DFT results

Task: estimate the GGA-PBEsol result for cubic KLaTiNbO6 [No. 216] ([111] axis strained uniaxially by +1.6%).
Answer: a-axis lattice constant 7.912 Å, crystallographic density D_x 5.564 g/cm3, average distance from each atom to its closest neighbor 2.115 Å, shortest center-to-vertex distance in the O coordination polyhedron 1.958 Å, largest O–ligand distance in the first coordination shell 1.999 Å and mean transverse strain ε_trans -0.438 %

Q: What does GGA-PBEsol give for monoclinic PtPd4CoSi3 [No. 6] (+2.25% [001]/[010] shear strain)?
A: The average distance from each atom to its closest neighbor is 2.411 Å, the shortest center-to-vertex distance in the Pt coordination polyhedron is 2.537 Å and the largest Pt–ligand distance in the first coordination shell is 2.858 Å.

Task: estimate the PBE+D3 result for tetragonal ordered InP0.5As0.5 [No. 115] (+1.2% isotropic strain within the (001) plane) (remark: without LO-TO splitting).
Answer: highest phonon wavenumber at q = 0 (without LO–TO splitting) 290 1/cm

Q: What does GGA-PBE give for W6Cr7 [R-3m] (+0.75% biaxial strain in the (0001) plane)?
A: The a-axis lattice constant is 4.857 Å, the unit-cell parameter c is 26.49 Å, the crystallographic density D_x is 13.51 g/cm3, the average distance from each atom to its closest neighbor is 2.533 Å, the shortest center-to-vertex distance in the Cr coordination polyhedron is 2.411 Å and the largest Cr–ligand distance in the first coordination shell is 2.878 Å.

Task: estimate the r²SCAN result for rhombohedral CuNiSeTe [No. 160] (P = 8 GPa).
Answer: calculated VBM–CBM gap 0.0 eV

Task: estimate the PBE+D3(BJ) result for Ag2Ga2SSe3 [P3m1].
Answer: volume 25 Å³/atom

Q: What does PBE+D3(BJ) give for rhombohedral ordered W0.5Mo0.5S2 [No. 160] (+2% isotropic strain within the (0001) plane)?
A: The calculated minimum direct band gap is 1.341 eV.
In experiments on unstrained W0.5Mo0.5S2 (alloy, P63/mmc), the smallest direct gap is 1.86 eV (300 K, A exciton transition energy, exciton binding not added).

Task: estimate the CHGNet 0.3.0+D3(BJ) (machine-learned potential) result for rhombohedral Cd2Zn3S3Te2 [No. 160] (+1% isotropic strain within the (11-20) plane).
Answer: volume 25 Å³/atom

Q: What does GGA-PBEsol give for trigonal Cu3Se2Te [No. 156] (+3% isotropic strain within the (0001) plane)?
A: The volume is 21 Å³/atom.

Q: What does rVV10 give for trigonal W2MoO6 [No. 156] (remark: doubtful: the gap is so narrow that the bands may be inverted)?
A: The CBM effective mass is 0.68 m₀.

Q: What does r²SCAN give for kesterite Cu2ZnGeTe4 (-0.8% isotropic strain within the (001) plane)?
A: The relative change in the (001) interplanar spacing is 0.896 %.

Task: estimate the GGA-PBE result for hexagonal TiGe [No. 186] (in the SnGe lattice).
Answer: elastic stiffness constant C11 39.79 GPa, elastic stiffness constant C12 22.45 GPa, elastic stiffness constant C13 22.83 GPa, elastic stiffness constant C33 16.47 GPa and elastic stiffness constant C44 10.83 GPa

Q: What does GGA-PBE give for BaSrZrRuO6 [Pmmm] (remark: doubtful)?
A: The magnetization M is 0.2 μB per atom.

Q: What does LDA give for tetragonal YFe2Si2 [No. 139] (+2% (001) biaxial strain, out-of-plane dimension fixed)?
A: The electronic density of states near the Fermi level (within about 0.2 eV) is 0.859 states/eV per atom.

Q: What does LDA give for tetragonal Na3BrI2 [No. 123]?
A: The enthalpy of formation is -1.5 eV/atom.

Task: estimate the PET-MAD-S 1.6 (machine-learned potential) result for a nanosheet of Si3H (under an in-plane biaxial strain of +1%) (remark: without LO-TO splitting).
Answer: highest phonon wavenumber at q = 0 (without LO–TO splitting) 2160 1/cm

Q: What does PET-OMat-S (machine-learned potential) give for tetragonal ordered CdS0.5Se0.5 [No. 115]?
A: The lowest q = 0 optical phonon frequency ν_opt (minus sign if imaginary) is 47.95 1/cm.

Q: What does PW91 give for SnHgSeTe [Pmm2] (-1% uniaxial strain along [001])?
A: The electronic density of states near the Fermi level (within about 0.2 eV) is 0.199 states/eV per atom and the mean Fermi speed is 6.719 10⁵ m/s.

Q: What does r²SCAN give for rhombohedral Hf2CN [No. 166] (+2% isotropic strain within the (11-20) plane)?
A: The electronic density of states near the Fermi level (within about 0.2 eV) is 0.221 states/eV per atom, the mean Fermi speed is 9.164 10⁵ m/s, the total energy per atom referenced to zero strain is 16.91 meV atom⁻¹ and the mean in-plane normal stress in the tension-positive convention is 11.12 GPa.

Q: What does vdW-DF-cx give for 4H-silver [No. 194] (-1.2% isotropic strain within the (0001) plane)?
A: The volume is 17 Å³/atom.
Experiment gives unstrained Ag (P63/mmc) a volume of 18.04 Å³/atom (diffraction).

Q: What does GGA-PBE give for Li4GeO4 [P-1]?
A: The harmonic average of the effective mass of holes over crystal directions is 4.220 m₀.

Q: What does PET-OMat-S (machine-learned potential) give for CaZrMn4Si4 [C2/m]?
A: The polycrystalline shear modulus in the Voigt-Reuss-Hill approximation is 69.77 GPa and the Young's modulus (Voigt–Reuss–Hill average) is 177.5 GPa.

Task: estimate the PBE+D3(BJ) result for 1T-PtSe2 [P-3m1].
Answer: lowest q = 0 optical phonon frequency ν_opt (minus sign if imaginary) 159.5 1/cm

Task: estimate the GGA-PBE result for Ta2N2PBr [Pc].
Answer: electronic density of states near the Fermi level (within about 0.4 eV) 0.357 states/eV per atom

Q: What does MACE-MPA-0 (machine-learned potential) give for rhombohedral In2Al3N2As3 [No. 160] (P = 2 GPa)?
A: The volume is 19 Å³/atom.

Task: estimate the MACE-MPA-0 (machine-learned potential) result for hexagonal CuCo2 [No. 187].
Answer: lowest q = 0 optical phonon frequency ν_opt (minus sign if imaginary) 32.74 1/cm

Task: estimate the GGA-PBE result for hexagonal Pd2Ge [No. 194].
Answer: electronic density of states near the Fermi level (within about 0.2 eV) 0.508 states/eV per atom

Task: estimate the rSCAN result for rhombohedral bismuth (-1.5% isotropic strain within the (0001) plane).
Answer: volume 37 Å³/atom
Experimentally, unstrained Bi (R-3m) has a volume of 35.38 Å³/atom (diffraction).

Q: What does r²SCAN give for tetragonal RuIn3 [No. 136] ([001] axis strained uniaxially by +3%)?
A: The a-axis lattice constant is 6.970 Å, the unit-cell parameter c is 7.526 Å, the crystallographic density D_x is 8.094 g/cm3, the average distance from each atom to its closest neighbor is 2.673 Å, the shortest center-to-vertex distance in the In coordination polyhedron is 2.632 Å and the largest In–ligand distance in the first coordination shell is 2.809 Å.
In the lab, unstrained RuIn3 (P42/mnm) shows a = 7.003, c = 7.247 Å (diffraction).

Task: estimate the GFN1-xTB (tight binding) result for wurtzite Si0.5Ge0.5 [No. 186].
Answer: polycrystalline shear modulus in the Voigt-Reuss-Hill approximation 38.04 GPa, Young's modulus (Voigt–Reuss–Hill average) 97.74 GPa and relative energy E_rel (reference: Cm structure) 14.68 meV atom⁻¹

Q: What does LDA give for cubic germanium tetrabromide [No. 215] (+1.5% isotropic strain within the (001) plane)?
A: The calculated minimum direct band gap is 2.217 eV.

Task: estimate the PET-OMat-S (machine-learned potential) result for monoclinic V2Co3Cu3 [No. 12].
Answer: volume 12 Å³/atom